Computed values

Task: estimate the PBEsol result for Fe2CoGe in P4/mmm (+0.5% biaxial strain in the (100) plane).
Answer: magnetic moment 1.27 μB/atom
Experimentally, unstrained Fe2CoGe (F-43m) has a saturation moment per atom of 1.35 μB (polycrystal, 5 K, SQUID magnetometry at 5 T).

Task: estimate the WC result for Mg<sub>2</sub>Rh<sub>3</sub>In in Cmmm, no. 65.
Answer: electronic DOS in a window of about ±0.2 eV centered on the Fermi energy 0.418 states/eV per atom

Task: estimate the PET-OMat-S (machine-learned potential) result for BaAg<sub>2</sub>ZnSn in Imm2, no. 44.
Answer: volume per atom 25.6 Å³ per atom

Q: What does rVV10 give for ZnPSeS2 in P-1?
A: The formation enthalpy is -0.43 eV per atom.

Task: estimate the SCAN result for SrCu<sub>2</sub>Ge in R-3m, no. 166 (with the lattice vectors of SrCu<sub>2</sub>Sn).
Answer: electronic DOS in a window of about ±0.2 eV centered on the Fermi energy 0.257 states/eV per atom and average band velocity magnitude at E<sub>F</sub> 6.901 10⁵ m/s

Q: What does HSE12s give for ordered Rb<sub>0.75</sub>K<sub>0.25</sub>CuO in Imm2, no. 44?
A: The maximum zone-centre phonon frequency ω<sub>max</sub> of the modelled cell is 630.7 cm^-1 and the enthalpy of mixing ΔH<sub>mix</sub> from the Cmcm end members KCuO and RbCuO is 3.687 meV atom⁻¹.

Task: estimate the PBEsol result for ZrSi3C4 in P-4m2.
Answer: formation enthalpy -0.06 eV per atom

Q: What does PET-OMat-S+D3(BJ) (machine-learned potential) give for TaMnCoAl in F-43m, no. 216 (at 3 GPa)?
A: The average κ<sub>L</sub> at 300 K is 32.25 W/m-K and the isotopically pure lattice thermal conductivity κ<sub>pure</sub> at 300 K, averaged over x, y and z is 32.25 W/m-K.

Q: What does DD-RSH-CAM give for Ge<sub>3</sub>O<sub>4</sub> in P2<sub>1</sub>/c, no. 14 (uniaxial [001] strain of -0.75%)?
A: The theoretical band gap is 3.79 eV.

Q: What does HSE06 give for Cs2K2OIBr in I4mm, #107?
A: The m<sub>e</sub>* is 0.38 m₀.

Task: estimate the LDA result for Si3GeS6Se2 in P1.
Answer: m<sub>e</sub>* 0.94 m₀

Q: What does HSE12 give for YLaSi2 in Amm2?
A: The minimum optical phonon frequency ω<sub>min</sub> at the Γ point (imaginary modes negative) is 137.2 cm^-1.

Q: What does r2SCAN+rVV10 give for PtMoTe<sub>4</sub> in P-6m2, no. 187?
A: The theoretical band gap is 0.00 eV.

Q: What does LDA give for ZrNb2Se4Te2 in P3m1?
A: The theoretical band gap is 0.00 eV.

Task: estimate the DD-RSH-CAM result for KBiS<sub>2</sub> in R3m, no. 160.
Answer: theoretical band gap 2.19 eV
As measured, KBiS2 (R-3m) has an optical gap of 1.55 eV (at room temperature, by diffuse reflectance, on a powder).

Q: What does optB86b-vdW give for BaAuGaSn<sub>2</sub> in I4mm, no. 107?
A: The formation enthalpy is -0.61 eV per atom.

Task: estimate the r2SCAN result for CrRu<sub>2</sub> in I4/mmm, no. 139.
Answer: electronic DOS in a window of about ±0.4 eV centered on the Fermi energy 1.234 states/eV per atom and maximum zone-centre phonon frequency ω<sub>max</sub> of the modelled cell 274.2 cm^-1

Task: estimate the HSE06 result for ScGeIO6 in P312 (on the lattice of ScPbIO6).
Answer: minimum optical phonon frequency ω<sub>min</sub> at the Γ point (imaginary modes negative) -169.3 cm^-1

Q: What does HSE06 give for Cu2CdTiS2Se2 in Fmm2?
A: The theoretical band gap is 1.50 eV.

Q: What does HISS give for ZnPt2In in Pmm2?
A: The electronic DOS in a window of about ±0.2 eV centered on the Fermi energy is 0.222 states/eV per atom and the average band velocity magnitude at E<sub>F</sub> is 13.09 10⁵ m/s.

Task: estimate the vdW-DF-cx result for ordered PbS<sub>0.8</sub>Se<sub>0.2</sub> in R-3m, no. 166.
Answer: formation enthalpy -0.64 eV per atom

Q: What does r2SCAN give for Y<sub>4</sub>AgZn in P4/mmm, no. 123?
A: The volume per atom is 27.0 Å³ per atom.

Task: estimate the r2SCAN result for SrMoF<sub>6</sub> in P312, no. 149 (under biaxial strain of +1.6% in the (11-20) plane, other dimensions fixed).
Answer: largest atomic spin magnetic moment 1.264 μ_B

Q: What does evGW0@r2SCAN give for La<sub>2</sub>OS<sub>2</sub> in Ibam, no. 72?
A: The theoretical band gap is 2.20 eV.